Computed values

| Formula | Space group | Case | experimental value | Theory | Remark | Result |
|---|---|---|---|---|---|---|
| hexagonal LuFe4B | #191 | - | - | DFT-r2SCAN | - | crystallographic density Dx 8.89 g cm⁻³; E_compound − E_competing phases 34 meV atom⁻¹; atomization energy per atom 5.05 eV atom⁻¹; density of states at the Fermi energy 0.36 per eV per atom |
| Fe2CoNi | P4/mmm | - | - | DFT-r2SCAN | - | volume per atom 11 Å3/atom |
| monoclinic ZnIrCl5 | #15 | no spin | - | r2SCAN+U+rVV10 | - | computed band-gap energy 1.4 eV |
| tetragonal PdS2O7(110) | #87 | - | - | r2SCAN+rVV10 | may be polar | γ_surf 0.7 J m-2 |
| tetragonal SrAgCuSiSe4(001) | #82 | - | - | r2SCAN+rVV10 | may be polar | γ_surf 0.7 J m-2 |
| monoclinic La2PtO5 | #15 | - | - | DFT-r2SCAN | - | crystallographic density Dx 8.32 g cm⁻³; E_compound − E_competing phases 54 meV atom⁻¹; atomization energy per atom 6.03 eV atom⁻¹ |
| MgAlNbWN4 | Pbcm | - | - | DFT-r2SCAN | - | enthalpy of formation -1.2 eV atom⁻¹ |
| monoclinic Sr4ON2 | #10 | - | - | DFT-r2SCAN | - | crystallographic density Dx 3.99 g cm⁻³; E_compound − E_competing phases 21 meV atom⁻¹; atomization energy per atom 4.12 eV atom⁻¹; density of states at the Fermi energy 0.13 per eV per atom |
| tetragonal Lu4TiN5 | #87 | - | - | DFT-r2SCAN | - | elastic shear modulus 161 GPa; elastic modulus (E) 382 GPa |
| orthorhombic RbFeSiO4 | #33 | - | - | r2SCAN+U | - | crystallographic density Dx 3.43 g cm⁻³; E_compound − E_competing phases -20 meV atom⁻¹ |
| Ir2VO7 | Immm | - | - | r2SCAN+rVV10 | - | crystallographic density Dx 7.97 g cm⁻³; E_compound − E_competing phases 134 meV atom⁻¹; atomization energy per atom 5.35 eV atom⁻¹; density of states at the Fermi energy 0.40 per eV per atom |
| Pb3Os2O8 | P2/m | - | - | DFT-HSE06 | - | volume per atom 17 Å3/atom |
| Cr2In2C | P-3m1 | - | - | DFT-r2SCAN | - | magnetic moment per atom 0.0 Bohr magnetons per atom |
| triclinic Sr3LaMo3O12 | #2 | - | - | r2SCAN+U | - | computed band-gap energy 1.2 eV |
| monoclinic MnAl2O5 | #15 | - | - | DFT-HSE06 | the magnetic order is undecided | max. atomic moment 2.58 μ_B; spontaneous magnetization 0.00 T |
| monoclinic Mn2VO5(100) | #15 | - | - | DFT-r2SCAN | may be polar | γ_surf 0.9 J m-2 |
| orthorhombic PtI2Br2 | #65 | - | - | a photovoltaic cell's simulation (drift-diffusion, with HSE06's gap and AMSET on r2SCAN's bands) | - | solar-to-electric conversion efficiency 7 %; fill factor under solar illumination 62 %; short-circuit responsivity under the solar spectrum 358 mA/W; open-circuit voltage under solar illumination 0.32 V |
| orthorhombic BaMn2N2 | #71 | - | - | DFT-r2SCAN | - | volume per atom 16 Å3/atom |
| trigonal Cu3FeGaRh3O9 | #156 | - | - | r2SCAN+U+rVV10 | - | stabilisation energy of the lowest-energy order found (collinear or non-collinear) with respect to the candidate's own magnetic order 27.4 meV per magnetic atom; stabilisation energy of non-collinear magnetic order at fixed crystal structure 26.7 meV per magnetic atom; relative spin angle θ for the closest neighbors that are not collinear 120 °; energy lowering from the most stable collinear to a non-collinear spin structure 22.6 meV per magnetic atom; noncoplanar stabilization energy relative to the most stable coplanar or collinear spin configuration 0.0 meV per magnetic atom; magnetisation μ₀M with spins free to rotate 0.00 T |
| trigonal Rh2Si3Bi | #164 | - | - | DFT-r2SCAN | - | magnetic moment per atom 0.0 Bohr magnetons per atom |
| hexagonal CrC | #194 | - | - | r2SCAN+rVV10 | - | crystallographic density Dx 6.18 g cm⁻³; atomization energy per atom 5.70 eV atom⁻¹; density of states at the Fermi energy 0.31 per eV per atom |
| monoclinic VSCl(102) | #11 | - | - | r2SCAN+rVV10 | - | γ_surf 0.3 J m-2 |
| orthorhombic CaMoO3 | - | - | volume = 11.84 Å³/atom (diffraction) | vdW-DF3-opt2 | - | volume per atom 12 Å3/atom |
| triclinic SnWSe5 | #1 | - | - | r2SCAN+rVV10 | - | volume per atom 25 Å3/atom |
| trigonal La5Rh3Se2(10-13) | #164 | - | - | DFT-r2SCAN | - | vacuum work function 2.9 eV |
| tetragonal TaNb4Ni4P4(211) | #87 | no spin | - | DFT-r2SCAN | - | γ_surf 2.4 J m-2 |
| Sr3Nb2As4 | Pnma | - | - | DFT-r2SCAN | - | magnetic moment per atom 0.0 Bohr magnetons per atom |
| tetragonal ZnGeP2 | #115 | temperature: 300 | ZnGeP2 (chalcopyrite, I-42d): thermal conductivity = 0.35 W/(cm K) (single crystal) | Boltzmann equation in PET-MAD, on a structure that the potential relaxed and DFT didn't | - | average lattice thermal conductivity at 300 K from the Boltzmann transport equation with a machine-learned potential 49.89 W/m·K; κph at 300 K along the most thermally conductive direction, from the BTE using a machine learning potential (MLP) 51.61 W/m·K; min. principal κL (300 K, BTE, MLIP) 46.43 W/m·K; max/min LTC anisotropy at 300 K (MLIP-BTE) 1.11; isotropic average of κl at 300 K in the absence of isotopic disorder (MLFF-based Boltzmann transport calculation) 56.98 W/m·K; mode-averaged relative phonon linewidth ⟨Γ/ω⟩ (MLFF + BTE, 300 K) 0.74 % |
| ScGeNbO6 | C2/c | - | - | DFT-r2SCAN | - | volume per atom 12 Å3/atom |
| tetragonal ZnSn2As2 | #141 | - | - | r2SCAN+rVV10 | - | volume per atom 27 Å3/atom |
| Bi2PtO6 | C2/c | - | - | r2SCAN+rVV10 | - | enthalpy of formation -1.0 eV atom⁻¹ |
| tetragonal CaMn2Au4 | #139 | - | - | DFT-r2SCAN | - | magnetic moment per atom 0.0 Bohr magnetons per atom |